Simulation summary

crystal	symmetry	system	method	remark	result	measured
AgCrS₂ (silver chromium disulfide)	R3m	-	HSE03	-	largest spin moment on one atom 3.109 μB	ordered moment 2.66 μB (for Cr, 1.5 K, neutron powder diffraction)
lithium manganese tin oxide (LiMnSnO₄)	Pmc2₁	AFM, alternating (001) planes	revTPSS	-	largest spin moment on one atom 3.661 μB	-
IrMn	P4/mmm	+1.5% uniaxial strain along [110]	LAK	doubtful	largest spin moment on one atom 3.266 μB	-
MnTiO₃ (manganese metatitanate)	R3c	-2.25% biaxial (0001) strain at constant perpendicular cell length	r2SCAN	-	largest spin moment on one atom 4.268 μB	unstrained MnTiO3 (R3c): ordered moment 3.9 μB (for Mn, at 2 K, by neutron diffraction)
K2MnF4	I4/mmm	-	PBEsol	-	largest spin moment on one atom 4.478 μB	ordered moment 4.54 μB (K2NiF4 type, single crystal, for Mn, 4.2 K, neutron scattering)
Mn3Ag2Ge3	Pn-3m	-	PBE	-	largest spin moment on one atom 3.460 μB	-
CrI₂ (chromous iodide)	P2₁	+3% (010) biaxial strain	PBE+D3(BJ)	-	largest spin moment on one atom 3.637 μB; energy relative to the unstrained cell 8.685 meV/atom; mean in-plane stress, positive in tension 1.460 GPa	unstrained CrI2 (Cmc21): ordered moment 2.95 μB (for Cr, 8 K, time-of-flight neutron powder diffraction)
MnPSe₃ (manganese selenophosphate)	R3̄	[112̄0]–[11̄00] shear strain: +1.5%	LDA	-	largest spin moment on one atom 4.506 μB	unstrained MnPSe3 (layered rhombohedral, R-3): ordered moment 4.666 μB (powder, for Mn, 15 K, neutron magnetic PDF)
rubidium scandium vanadium oxide (RbScV₂O₇)	P2/c	-	r2SCAN	-	largest spin moment on one atom 0.000 μB	-
FeBiO₂S	P4mm	-	HSEsol	not the ground state	largest spin moment on one atom 3.944 μB	-
Ba2RuPbO6	P4/mmm	-	PBE	-	largest spin moment on one atom 1.808 μB	-
cobalt nickel boride (Co₁₅Ni₈B₆)	Fm3̄m	-	PBE	-	largest spin moment on one atom 1.980 μB	-
magnesium nickel oxide (MgNi₁₁O₁₆)	C222	-	PBE+U	-	largest spin moment on one atom 1.780 μB	-
rubidium sodium vanadium oxide (RbNa₂V₃O₉)	P1̄	-	PBE+U	-	largest spin moment on one atom 0.000 μB	-
cobalt bismuth oxide (CoBi₂O₄)	P4₂/mbc	-	r2SCAN	-	largest spin moment on one atom 2.670 μB	-
Cs₂Sb₂Ni₂O₇	P3̄m1	-	r2SCAN	-	largest spin moment on one atom 1.850 μB	-
intermetallic Gd₂Pt₂In	Pbam	-	PBE+U	-	largest spin moment on one atom 6.920 μB	-
lanthanum chromium silicide (LaCr₉Si₄)	I4/mcm	-	PBE	-	largest spin moment on one atom 0.000 μB	-
GdGa2AlO6	R3	-	HSE06	-	largest spin moment on one atom 6.842 μB	-
iron cobalt silicide (FeCoSi)	P3̄m1	+2.4% biaxial (0001) strain at constant perpendicular cell length	PBE	-	largest spin moment on one atom 2.746 μB; mean in-plane stress, positive in tension 11.22 GPa	-
KTlCr2F6	Fm-3m	+3% biaxial strain in the (001) plane, other dimensions held	LDA	-	largest spin moment on one atom 3.174 μB	-
cobalt copper cadmium nitride (Co₃Cu₃Cd₂N₂)	P4̄m2	-	HSE03	-	largest spin moment on one atom 1.632 μB	-
Ba₂FeNbO₆ (barium ferroniobate)	I4/mmm	-	PBE+U	-	largest spin moment on one atom 4.288 μB	-
ordered HgMn₂Se₂.₅Te₀.₅	P3m1	-	HSE06	-	largest spin moment on one atom 4.545 μB	-
spinel V₂CuS₄	-	-	HSE03	-	largest spin moment on one atom 1.585 μB	-
ordered VW₀.₅Mo₀.₅Te₄	P6̄m2	-	r2SCAN	-	largest spin moment on one atom 1.160 μB	-
Fe5Ni	R-3m	+1.6% biaxial strain in the (11-20) plane, other dimensions held	PBE	-	largest spin moment on one atom 2.840 μB; energy relative to the unstrained cell 5.759 meV/atom; mean in-plane stress, positive in tension 4.257 GPa	-
rubidium iron titanium oxide (RbFeTiO₄)	Imm2	-	r2SCAN	-	largest spin moment on one atom 3.940 μB	-
gold vanadium fluoride (AuVF₆)	P4₂/mcm	-	PBE+U	-	largest spin moment on one atom 0.000 μB	-
zinc iron aluminum oxide (ZnFe₂Al₂O₇)	C2/c	-	r2SCAN	-	largest spin moment on one atom 4.060 μB	-
MgCr₂O₄ (magnesium chromite)	Cmc2₁	-	LDA	-	largest spin moment on one atom 2.617 μB	MgCr2O4 (I41/amd): ordered moment 1.63 μB (for Cr, neutron powder diffraction)
chromium rhenium oxide (Cr₆ReO₁₂)	R3̄	-	r2SCAN	-	largest spin moment on one atom 2.960 μB	-